DFT results

| Compound | Space group | System | Theory | Remark | Result | lab value |
|---|---|---|---|---|---|---|
| Li3AlTiO5 | Pna2_1 | start: r²SCAN | GW (G₀W₀@r²SCAN) | - | theoretical band gap 7.92 eV | - |
| CsK(OH)2·4H2O | P4mm | - | r²SCAN+rVV10 | - | heat of formation -1.26 eV/atom | - |
| GdRe4GeSi | Cmmm | - | r2SCAN | - | net magnetization 0.00 μB/atom | - |
| Ni9Cu3Ga4 | Pm-3m | - | r2SCAN | - | theoretical band gap 0.00 eV | - |
| FeNi | Pm-3m | - | PBE | - | mean atomic volume 11.6 Å³/atom | FeNi (P4/mmm): volume 11.49 Å³/atom (diffraction) |
| Tm3Lu3PtBi2 | P-62m | - | r2SCAN | 4f moments left out | highest magnetic moment on any atom 0.28 Bohr magnetons; saturation magnetization 0.18 T; absolute spin polarisation at the Fermi level 13 %; energy of the lowest non-ferromagnetic order relative to the ferromagnetic state 19.7 meV per magnetic atom | - |
| Si3O4BrCl3 | C2 | - | r2SCAN | - | theoretical band gap 5.95 eV | - |
| FeVN2 | P63/mmc | - | r2SCAN | - | heat of formation -0.66 eV/atom | - |